ordered ZnTe0.75Se0.25 (space group P-43m)
functional: PET-OMat-S+D3(BJ) (machine-learned potential)
polycrystalline shear modulus in the Voigt-Reuss-Hill approximation: 21.19 GPa
polycrystalline Young's modulus (Hill): 55.77 GPa
elastic modulus C11: 67.19 GPa
elastic modulus C12: 42.12 GPa
elastic modulus C44: 30.13 GPa
Poisson's ratio (Voigt–Reuss–Hill average): 0.316

CoIrRuTa (space group Pmmm)
functional: MACE-MPA-0 (machine-learned potential)
polycrystalline shear modulus in the Voigt-Reuss-Hill approximation: 145.4 GPa
polycrystalline Young's modulus (Hill): 375.2 GPa
Poisson's ratio (Voigt–Reuss–Hill average): 0.290
longitudinal sound velocity vl (polycrystalline): 5.601 km s⁻¹
polycrystalline transverse sound velocity: 3.045 km s⁻¹
θD from the mean sound velocity: 418.5 K

PbSb (space group Fm-3m), at the lattice parameters of PbBi
functional: PBE
polycrystalline shear modulus in the Voigt-Reuss-Hill approximation: 14.63 GPa
polycrystalline Young's modulus (Hill): 37.64 GPa
elastic modulus C11: 68.22 GPa
elastic modulus C12: 9.86 GPa
elastic modulus C44: 8.86 GPa
Poisson's ratio (Voigt–Reuss–Hill average): 0.286

Mo2NbTaP4 (space group P3m1)
functional: SevenNet-l3i5 (machine-learned potential)
polycrystalline shear modulus in the Voigt-Reuss-Hill approximation: 98.63 GPa
polycrystalline Young's modulus (Hill): 255.7 GPa
elastic modulus C11: 272.8 GPa
elastic modulus C12: 133.8 GPa
elastic modulus C13: 175.3 GPa
elastic modulus C33: 448.3 GPa

cubic perovskite cesium strontium bromide
functional: CHGNet 0.3.0 (machine-learned potential)
polycrystalline shear modulus in the Voigt-Reuss-Hill approximation: 4.04 GPa
polycrystalline Young's modulus (Hill): 11.01 GPa
elastic modulus C11: 27.90 GPa
elastic modulus C12: 5.93 GPa
elastic modulus C44: 1.75 GPa
Poisson's ratio (Voigt–Reuss–Hill average): 0.362

Au3Be4In (space group R3)
functional: MACE-MPA-0 (machine-learned potential)
polycrystalline shear modulus in the Voigt-Reuss-Hill approximation: 29.38 GPa
polycrystalline Young's modulus (Hill): 82.18 GPa
elastic modulus C11: 170.8 GPa
elastic modulus C12: 116.3 GPa
elastic modulus C13: 117.1 GPa
elastic modulus C33: 172.2 GPa

MnGeO3 (manganese metagermanate) (space group R3c)
functional: MACE-MPA-0 (machine-learned potential)
polycrystalline shear modulus in the Voigt-Reuss-Hill approximation: 73.89 GPa
polycrystalline Young's modulus (Hill): 190.5 GPa
Poisson's ratio (Voigt–Reuss–Hill average): 0.289
longitudinal sound velocity vl (polycrystalline): 6.723 km s⁻¹
polycrystalline transverse sound velocity: 3.662 km s⁻¹
θD from the mean sound velocity: 553.9 K
experiment: MnGeO3 (ilmenite structure, R-3): longitudinal speed of sound = 6.96 km/s (polycrystal), transverse speed of sound = 3.61 km/s (polycrystal); MnGeO3 (orthopyroxene (enstatite type), Pbca): Debye temperature = 230 K (calorimetric, from heat capacity between 15.6 and 29 K)

ordered Ga0.4In0.6P (space group Imm2)
functional: MACE-MPA-0 (machine-learned potential)
polycrystalline shear modulus in the Voigt-Reuss-Hill approximation: 33.99 GPa
polycrystalline Young's modulus (Hill): 88.27 GPa
Poisson's ratio (Voigt–Reuss–Hill average): 0.298
Vickers hardness predicted by an empirical model: 5.133 GPa
longitudinal sound velocity vl (polycrystalline): 5.209 km s⁻¹
polycrystalline transverse sound velocity: 2.793 km s⁻¹

AuNa5Sb2 (space group R-3m)
functional: MACE-MPA-0 (machine-learned potential)
polycrystalline shear modulus in the Voigt-Reuss-Hill approximation: 7.86 GPa
polycrystalline Young's modulus (Hill): 21.23 GPa
elastic modulus C11: 40.91 GPa
elastic modulus C12: 20.34 GPa
elastic modulus C13: 9.14 GPa
elastic modulus C33: 52.74 GPa

CoRh (space group Fd-3m)
functional: MACE-MPA-0 (machine-learned potential)
polycrystalline shear modulus in the Voigt-Reuss-Hill approximation: 119.8 GPa
polycrystalline Young's modulus (Hill): 304.9 GPa
maximum phonon frequency at Γ (simulation cell): 249.3 cm-1
ΔE vs. R-3m order: -0.226 meV per atom
Poisson's ratio (Voigt–Reuss–Hill average): 0.273
longitudinal sound velocity vl (polycrystalline): 6.091 km s⁻¹

InGa2P3 (space group P63mc)
functional: r²SCAN
polycrystalline shear modulus in the Voigt-Reuss-Hill approximation: 46.40 GPa
polycrystalline Young's modulus (Hill): 116.3 GPa
elastic modulus C11: 143.2 GPa
elastic modulus C12: 49.63 GPa
elastic modulus C13: 35.91 GPa

Zn3S2Se (space group P3m1)
functional: PBE
polycrystalline shear modulus in the Voigt-Reuss-Hill approximation: 30.78 GPa
polycrystalline Young's modulus (Hill): 79.70 GPa
elastic modulus C11: 113.3 GPa
elastic modulus C12: 43.68 GPa
elastic modulus C13: 36.46 GPa

Ge2N2O (space group Cmc2_1)
functional: MACE-MPA-0 (machine-learned potential)
polycrystalline shear modulus in the Voigt-Reuss-Hill approximation: 50.53 GPa
polycrystalline Young's modulus (Hill): 125.6 GPa
Poisson's ratio (Voigt–Reuss–Hill average): 0.243
longitudinal sound velocity vl (polycrystalline): 5.787 km s⁻¹
polycrystalline transverse sound velocity: 3.373 km s⁻¹
θD from the mean sound velocity: 460.5 K

Ga6N5As (space group P3m1)
functional: MACE-MPA-0 (machine-learned potential)
polycrystalline shear modulus in the Voigt-Reuss-Hill approximation: 56.71 GPa
polycrystalline Young's modulus (Hill): 145.6 GPa
elastic modulus C11: 202.5 GPa
elastic modulus C12: 61.16 GPa
elastic modulus C13: 65.55 GPa
elastic modulus C33: 222.2 GPa

NbHfC2 (space group P-6m2)
functional: MACE-MPA-0 (machine-learned potential)
polycrystalline shear modulus in the Voigt-Reuss-Hill approximation: 132.0 GPa
polycrystalline Young's modulus (Hill): 341.4 GPa
elastic modulus C11: 458.0 GPa
elastic modulus C12: 160.2 GPa
elastic modulus C13: 180.3 GPa
elastic modulus C33: 521.5 GPa

WTa5N6 (space group Cm)
functional: PET-OMAD-S (machine-learned potential)
polycrystalline shear modulus in the Voigt-Reuss-Hill approximation: 175.1 GPa
polycrystalline Young's modulus (Hill): 441.4 GPa

beta-cobalt aluminide
functional: PET-OMAD-S (machine-learned potential)
polycrystalline shear modulus in the Voigt-Reuss-Hill approximation: 114.3 GPa
polycrystalline Young's modulus (Hill): 283.0 GPa
elastic modulus C11: 287.0 GPa
elastic modulus C12: 126.5 GPa
elastic modulus C44: 144.9 GPa
Poisson's ratio (Voigt–Reuss–Hill average): 0.238
experiment: Young's modulus = 300 GPa

ordered Sc0.625Al0.375N (space group P3m1)
functional: PET-MAD-S 1.6 (machine-learned potential)
polycrystalline shear modulus in the Voigt-Reuss-Hill approximation: 80.28 GPa
polycrystalline Young's modulus (Hill): 207.6 GPa
relative energy vs. the P-6m2 ordering with 75% heteroatomic pairs: -24.34 meV per atom
Poisson's ratio (Voigt–Reuss–Hill average): 0.293
longitudinal sound velocity vl (polycrystalline): 8.745 km s⁻¹
polycrystalline transverse sound velocity: 4.735 km s⁻¹

CsCl-type SiRu (space group Pm-3m)
functional: MACE-MPA-0 (machine-learned potential)
polycrystalline shear modulus in the Voigt-Reuss-Hill approximation: 119.2 GPa
polycrystalline Young's modulus (Hill): 316.7 GPa
elastic modulus C11: 548.8 GPa
elastic modulus C12: 188.2 GPa
elastic modulus C44: 89.78 GPa
Poisson's ratio (Voigt–Reuss–Hill average): 0.329

Ga4PSb3 (space group Pmm2)
functional: PET-OMAD-S (machine-learned potential)
polycrystalline shear modulus in the Voigt-Reuss-Hill approximation: 29.53 GPa
polycrystalline Young's modulus (Hill): 75.03 GPa
Poisson's ratio (Voigt–Reuss–Hill average): 0.271
Vickers hardness predicted by an empirical model: 4.458 GPa
longitudinal sound velocity vl (polycrystalline): 4.182 km s⁻¹
polycrystalline transverse sound velocity: 2.345 km s⁻¹

rock-salt zinc oxide (space group Fm-3m)
functional: PET-OMat-S (machine-learned potential)
polycrystalline shear modulus in the Voigt-Reuss-Hill approximation: 56.61 GPa
polycrystalline Young's modulus (Hill): 151.9 GPa
elastic modulus C11: 250.6 GPa
elastic modulus C12: 122.1 GPa
elastic modulus C13: 107.5 GPa
elastic modulus C33: 265.9 GPa
experiment: ZnO (P63mc): shear modulus = 47 GPa, Young's modulus = 123 GPa

BeMg3Hg3S7 (space group R3m)
functional: PET-OMat-S (machine-learned potential)
polycrystalline shear modulus in the Voigt-Reuss-Hill approximation: 15.43 GPa
polycrystalline Young's modulus (Hill): 42.30 GPa
elastic modulus C11: 70.88 GPa
elastic modulus C12: 45.24 GPa
elastic modulus C13: 40.18 GPa
elastic modulus C33: 102.9 GPa

wurtzite gallium phosphide (space group P6_3mc)
functional: PBEsol
polycrystalline shear modulus in the Voigt-Reuss-Hill approximation: 52.60 GPa
polycrystalline Young's modulus (Hill): 130.7 GPa
elastic modulus C11: 161.8 GPa
elastic modulus C12: 53.50 GPa
elastic modulus C13: 35.63 GPa
experiment: GaP (F-43m): shear modulus = 55.3 GPa (isotropic average of measured elastic constants), Young's modulus = 140 GPa

InFeNiO4 (space group R3m)
functional: MACE-MPA-0 (machine-learned potential)
polycrystalline shear modulus in the Voigt-Reuss-Hill approximation: 50.11 GPa
polycrystalline Young's modulus (Hill): 134.2 GPa
elastic modulus C11: 192.7 GPa
elastic modulus C12: 116.9 GPa
elastic modulus C13: 105.1 GPa
elastic modulus C33: 214.9 GPa

2H-tungsten ditelluride
functional: rVV10
polycrystalline shear modulus in the Voigt-Reuss-Hill approximation: 28.91 GPa
polycrystalline Young's modulus (Hill): 70.17 GPa
elastic modulus C11: 121.4 GPa
elastic modulus C12: 26.26 GPa
elastic modulus C13: 14.21 GPa
experiment: WTe2 (Pmn21): Young's modulus = 149.1 GPa (monolayer)

Ga2AlP3 (space group P3m1), on the lattice of Ga2AlAs3
functional: PBE
polycrystalline shear modulus in the Voigt-Reuss-Hill approximation: 42.79 GPa
polycrystalline Young's modulus (Hill): 95.80 GPa
elastic modulus C11: 103.7 GPa
elastic modulus C12: 14.06 GPa
elastic modulus C13: 8.29 GPa

SnSSe (space group C2/m)
functional: PBE+D3(BJ)
polycrystalline shear modulus in the Voigt-Reuss-Hill approximation: 20.83 GPa
polycrystalline Young's modulus (Hill): 51.89 GPa

InN (indium nitride)
functional: PBEsol
polycrystalline shear modulus in the Voigt-Reuss-Hill approximation: 54.28 GPa
polycrystalline Young's modulus (Hill): 143.6 GPa
elastic modulus C11: 214.9 GPa
elastic modulus C12: 106.1 GPa
elastic modulus C13: 88.03 GPa
elastic modulus C33: 220.9 GPa
experiment: C12 = 104 GPa (298 K); InN (P63mc): C11 = 225 GPa (film, grazing-incidence inelastic x-ray scattering), C13 = 108 GPa (film, grazing-incidence inelastic x-ray scattering), C33 = 265 GPa (film, grazing-incidence inelastic x-ray scattering)

ordered Si0.5Ge0.5 (space group Imm2)
functional: PBEsol
polycrystalline shear modulus in the Voigt-Reuss-Hill approximation: 55.33 GPa
polycrystalline Young's modulus (Hill): 135.2 GPa

In7P4As3 (space group R3m)
functional: GFN1-xTB (tight binding)
polycrystalline shear modulus in the Voigt-Reuss-Hill approximation: 19.96 GPa
polycrystalline Young's modulus (Hill): 53.99 GPa
elastic modulus C11: 91.94 GPa
elastic modulus C12: 48.17 GPa
elastic modulus C13: 42.77 GPa
elastic modulus C33: 97.21 GPa

PtIrPd2Ge4 (space group Pm)
functional: MACE-MPA-0 (machine-learned potential)
polycrystalline shear modulus in the Voigt-Reuss-Hill approximation: 48.31 GPa
polycrystalline Young's modulus (Hill): 129.7 GPa
Poisson's ratio (Voigt–Reuss–Hill average): 0.343
longitudinal sound velocity vl (polycrystalline): 4.231 km s⁻¹
polycrystalline transverse sound velocity: 2.070 km s⁻¹
θD from the mean sound velocity: 272.5 K

Zr4C3N (space group Pm-3m), at the lattice parameters of Ti4C3N
functional: MACE-MPA-0 (machine-learned potential)
polycrystalline shear modulus in the Voigt-Reuss-Hill approximation: 231.9 GPa
polycrystalline Young's modulus (Hill): 614.6 GPa
elastic modulus C11: 1193 GPa
elastic modulus C12: 281.5 GPa
elastic modulus C44: 142.2 GPa